Computed values

AlTaC2 (space group P6_3mc, No. 186) was studied in GGA-PBEsol, where its compression modulus equals 165 GPa. GaAlN2 (space group P-4m2, No. 115) was studied in GGA-PBEsol, where its compression modulus equals 195 GPa. Fe2PtNi (space group P2/m, No. 10) was studied in MACE-MPA-0 (machine-learned potential), where its compression modulus equals 200 GPa. ZnS (space group P4_2/mnm, No. 136) was studied in GGA-PBEsol, where its compression modulus equals 72 GPa. Experimentally, ZnS (phase not stated) has a bulk modulus of 77.6 GPa. Within PET-OMat-S (machine-learned potential), Ru3Zr2N5 (space group R-3m, No. 166) is found to have a compression modulus of 286 GPa. FeGeSi (space group Ima2, No. 46) was studied in PET-OMat-S (machine-learned potential), where its compression modulus equals 142 GPa. InAlSb2 (space group P-4m2, No. 115) was studied in MACE-MPA-0+D3(BJ) (machine-learned potential), where its compression modulus equals 52 GPa. Within SevenNet-0 (machine-learned potential), AgBiTa4O12 (space group P-1, No. 2) is found to have a compression modulus of 42 GPa. Within MACE-MPA-0 (machine-learned potential), Ba4CaSn5O15 (space group P4/mmm, No. 123) is found to have a compression modulus of 137 GPa. Within GGA-PBEsol, PdNi3 (space group Cmmm) is found to have a compression modulus of 216 GPa. CoNiRh4S8 (space group F-43m, No. 216) was studied in MACE-MPA-0 (machine-learned potential), where its compression modulus equals 103 GPa. LiAg2Sn (space group P4_2/mmc, No. 131) was studied in GGA-PBEsol, where its compression modulus equals 69 GPa. MgZrRuZn (space group F-43m, No. 216) was studied in SevenNet-l3i5 (machine-learned potential), where its compression modulus equals 105 GPa. Within PET-MAD-S 1.6 (machine-learned potential), Ga2BAsSb2 (space group P3m1, No. 156) is found to have a compression modulus of 66 GPa. CdZn2S3 (space group P3m1, No. 156) (with the lattice vectors of CdZn2Se3) was studied in DFT-LDA, where its compression modulus equals 38 GPa. PbTe (space group Fm-3m) was studied in GGA-PBEsol, where its compression modulus equals 46 GPa. When it is measured, the bulk modulus is 40.1 GPa. Within GGA-PBE, Mg3ZnO4 (space group Pm-3m, No. 221) is found to have a compression modulus of 156 GPa. Zn4Se3Te (space group Pmm2, No. 25) was studied in GGA-PBEsol, where its compression modulus equals 61 GPa. Within GGA-PBE, MgZnAl4O8 (space group F-43m, No. 216) is found to have a compression modulus of 185 GPa. Within MACE-MPA-0 (machine-learned potential), MgZr2O5 (space group Cmcm, No. 63) is found to have a compression modulus of 127 GPa. Within GGA-PBE, Sn7Si (space group P-43m, No. 215) is found to have a compression modulus of 40 GPa. CaMgTi2P4 (space group P4/mmm, No. 123) was studied in MACE-MPA-0 (machine-learned potential), where its compression modulus equals 82 GPa. diamond-cubic Ge was studied in GGA-PBEsol, where its compression modulus equals 67 GPa. In experiments on it, the bulk modulus is 75 GPa (diamond, single crystal, adiabatic). BaZrPb6 (space group P4/mmm) was studied in PET-OMat-S (machine-learned potential), where its compression modulus equals 37 GPa. CoGe (space group Pm-3m, No. 221) was studied in PET-OMat-S (machine-learned potential), where its compression modulus equals 146 GPa. Within GGA-PBEsol, ilmenite-type MgTiO3 (with the lattice vectors of MgGeO3) is found to have a compression modulus of 207 GPa. Measurements on MgTiO3 (R-3) find a bulk modulus of 161 GPa (single crystal, high-pressure single-crystal X-ray diffraction). MgGeN2 (space group P3m1, No. 156) was studied in PET-OMat-S (machine-learned potential), where its compression modulus equals 125 GPa. NiZnSn2 (space group P-3m1) was studied in SevenNet-l3i5 (machine-learned potential), where its compression modulus equals 64 GPa. HfGeO4 (space group P2/c, No. 13) was studied in SevenNet-l3i5+D3(BJ) (machine-learned potential), where its compression modulus equals 176 GPa. Measurements on HfGeO4 (I41/a) find a bulk modulus of 242 GPa (high-pressure angle-dispersive powder X-ray diffraction). normal spinel Zn2SnO4 (space group Fd-3m, No. 227) was studied in GGA-PBE, where its compression modulus equals 150 GPa. Experimentally, it has a bulk modulus of 150 GPa (inverse cubic spinel, 300 K, high-pressure synchrotron powder XRD). Within MACE-MPA-0 (machine-learned potential), CdHgZn2S4 (space group P3m1) is found to have a compression modulus of 57 GPa. Within PET-MAD-S 1.6 (machine-learned potential), CdZn2SeTe2 (space group P3m1) is found to have a compression modulus of 45 GPa.